Calculated properties

Rb2RhF6 (rubidium rhodium fluoride) (#164), neutral rubidium monovacancy, 27-atom supercell by vdW-DF2 -> net μ_spin per cell 4 μB, max. atomic spin moment m_s 0.864 μB
Ni9ZnGa2 intermetallic (#123), cobalt-for-nickel substitution (site 3 of 4), 1/36 substitution by r²SCAN (remark: doubtful: the run may have ended in a false, metastable or unconverged electronic or spin state) -> unit-cell parameter a 3.541 Å, c-axis lattice parameter 10.61 Å, ⟨d⟩ from the doped site to its 12 NNs 2.508 Å, volume change per atom 0.169 %
(111)-oriented vacancy-ordered double perovskite Cs2TeCl6 surface, 18.1 Å thick by SCAN -> theoretical band gap 2.87 eV; vs experimental value: bulk Cs2TeCl6 (Fm-3m): optical gap = 3.15 eV (powder, 300 K, UV-vis absorption)
Co2AgAl4 intermetallic (#160), (11-20) surface plane, 7.0 Å thick by WC (remark: doubtful: it includes the strain energy of another functional's geometry) -> γ_surf 1.59 J/m^2
In3GaAs3Sb (#38), neutral gallium on the indium site (next to 4 As), 32-site supercell, all Δμ = 0 relative to the elemental phases by r²SCAN -> defect formation energy 0.13 eV
RbKZnGe (Amm2), neutral Zn vacancy, 32-atom cell by AM05 -> max. atomic spin moment m_s 0.000 μB
PtCuAl intermetallic (#164) by r²SCAN -> volume per atom 13.6 Å³ per atom
(110)-oriented Sn3AsTe2 surface (#139), 12.1 Å thick by LDA (VWN) (remark: doubtful: it includes the strain energy of another functional's geometry) -> γ_surf 0.31 J/m^2